{"compound": "PtWSe4", "system": "2D form", "method": "PBEsol", "mean density of states in a window of roughly ±0.2 eV centred on EF [states/eV per atom]": 0.502}
{"compound": "rhombohedral MoW", "space_group": "R-3m", "method": "PET-OMat-S (machine-learned potential)", "mean atomic volume [Å^3/atom]": 16.4}
{"compound": "monoclinic Mo3WS2Se6", "space_group": "Cm", "system": "under biaxial strain of -4.5% in the (100) plane", "method": "GFN1-xTB (tight binding)", "remark": "doubtful: it relaxed to a cell whose proportions differ from the given one's by over 8%", "harmonic average of the effective mass of holes over crystal directions [m_e]": 1.089, "strain energy [meV atom⁻¹]": 44.84, "average in-plane normal stress (+ tensile, − compressive) [GPa]": -8.990}
{"compound": "hexagonal Cu2SeTe", "space_group": "P-6m2", "system": "uniaxial strain ∥ [0001]: +1.6%, transverse dimensions constant", "method": "r²SCAN", "mean density of states in a window of roughly ±0.2 eV centred on EF [states/eV per atom]": 0.591, "⟨vF⟩ [10⁵ m/s]": 6.133, "strain energy [meV atom⁻¹]": 1.492, "axial stress under uniaxial loading (tensile positive) [GPa]": 1.476}
{"compound": "monoclinic HfY2GeO7", "space_group": "Cm", "method": "GW (G0W0@PBE)", "calculated direct gap Eg,dir [eV]": 6.177}
{"compound": "monoclinic AlScY2N4", "space_group": "Cm", "method": "PET-OMAD-S+D3(BJ) (machine-learned potential)", "mean atomic volume [Å^3/atom]": 12.0}
{"compound": "tetragonal NiPtFe6", "space_group": "P4/mmm", "system": "under biaxial strain of -0.75% in the (110) plane", "method": "MACE-MPA-0 (machine-learned potential)", "strain energy [meV atom⁻¹]": 0.758, "average in-plane normal stress (+ tensile, − compressive) [GPa]": -1.261}
{"compound": "cubic SnKCsCl6", "space_group": "F-43m", "system": "ε_[001] = -2.4%, uniaxial", "method": "WC", "me* [m_e]": 0.60}
{"compound": "hexagonal Co6MgGe6", "space_group": "P6/mmm", "system": "under biaxial strain of +1% in the (10-10) plane", "method": "PBE+rVV10L", "mean density of states in a window of roughly ±0.4 eV centred on EF [states/eV per atom]": 0.636}
{"compound": "Ga2AlN3", "space_group": "C2/m", "method": "r²SCAN", "density [g/cm³]": 6.400, "mean nearest-neighbour (NN) spacing [Å]": 2.062, "unit cell dimension a [Å]": 9.311, "unit-cell parameter b [Å]": 4.160, "c-axis lattice parameter [Å]": 5.888, "∠(a, c) of the conventional cell [°]": 108.5}
{"compound": "rhombohedral MoZrCN", "space_group": "R3m", "method": "revPBE", "mean density of states in a window of roughly ±0.2 eV centred on EF [states/eV per atom]": 0.386, "⟨vF⟩ [10⁵ m/s]": 4.848}
{"compound": "L12 FePd3", "method": "PET-OMat-S (machine-learned potential)", "remark": "without LO-TO splitting", "ω_max(Γ) [cm-1]": 207}
{"compound": "rhombohedral GeSi7", "space_group": "R3", "system": "under biaxial strain of -1.5% in the (0001) plane", "method": "PET-OMAD-S (machine-learned potential)", "mean atomic volume [Å^3/atom]": 18.0}
{"compound": "CrGeTe3", "system": "sheet, -1.2% biaxial strain in its plane", "method": "PBE", "E_vac − E_CBM [eV]": 4.58}
{"compound": "hexagonal WMg2B6", "space_group": "P6/mmm", "system": "under biaxial strain of -1% in the (0001) plane", "method": "PBEsol", "unit cell dimension a [Å]": 2.982, "c-axis lattice parameter [Å]": 10.51, "density [g/cm³]": 6.104, "mean nearest-neighbour (NN) spacing [Å]": 1.955, "shortest Mg nearest-neighbour distance [Å]": 2.431, "longest Mg–neighbour distance in the first coordination sphere [Å]": 2.529}
{"compound": "Sn3SSe5", "space_group": "P3m1", "method": "HSE06", "calculated VBM–CBM gap [eV]": 1.15, "experimental value": "Sn3SSe5 (alloy, P-3m1): optical gap 1.41 eV (300 K, piezoreflectance)"}
{"compound": "tetragonal Ge3C", "space_group": "P-4m2", "method": "GFN1-xTB (tight binding)", "G_VRH [GPa]": 46.61, "Hill-averaged Young's modulus [GPa]": 120.3, "elastic stiffness constant C11 [GPa]": 163.2, "elastic stiffness constant C12 [GPa]": 57.38, "elastic stiffness constant C13 [GPa]": 66.86, "elastic stiffness constant C33 [GPa]": 152.0}
{"compound": "hexagonal BN", "system": "uniaxial strain ∥ [1-100]: +2%, transverse dimensions constant", "method": "vdW-DF-cx", "me* [m_e]": 0.46}
{"compound": "hexagonal CrN", "space_group": "P63/mmc", "method": "PBE", "mean atomic volume [Å^3/atom]": 8.1, "experimental value": "CrN (Fm-3m): volume 8.92 Å³/atom (diffraction)"}
{"compound": "Ga2AlAs3", "space_group": "C222", "method": "PBE+D3+SOC", "calculated VBM–CBM gap [eV]": 0.58}
{"compound": "trigonal SnLi2F6", "space_group": "P-31m", "system": "ε_[11-20] = +1%, uniaxial", "method": "HSE06", "calculated direct gap Eg,dir [eV]": 7.346}
{"compound": "trigonal TaHfVC3", "space_group": "P-3m1", "system": "ε_[0001] = +0.8%, uniaxial", "method": "PET-OMat-S (machine-learned potential)", "mean atomic volume [Å^3/atom]": 10.9}
{"compound": "hexagonal ZnCo", "space_group": "P-6m2", "system": "under biaxial strain of +1.5% in the (0001) plane", "method": "WC", "calculated VBM–CBM gap [eV]": 0.00}
{"compound": "tetragonal NbTaY2O8", "space_group": "P-4m2", "method": "mBJ", "calculated VBM–CBM gap [eV]": 2.66}